Crystal  Space group  Case  Method  Remark  Highest phonon wavenumber at q = 0 (without LO–TO splitting) [cm-1]  experiment
wurtzite CdS  P63mc, hexagonal  +6.75% shear deformation between [0001] and [1-100]  Stillinger-Weber (force field)  without LO-TO splitting  387  CdS (F-43m): highest zone-centre phonon = 246 cm⁻¹ (film, 4.1 nm, 100 K, in situ resonant Raman)
WC-type NbN  P-6m2  -  DFT (PBEsol)  without LO-TO splitting  548  -
AlGaNP  P3m1, trigonal  -1% (10-10) biaxial strain  DFT (PBEsol)  without LO-TO splitting  678  -
TaSn  P63/mmc  -  DFT (PBEsol)  without LO-TO splitting  199  -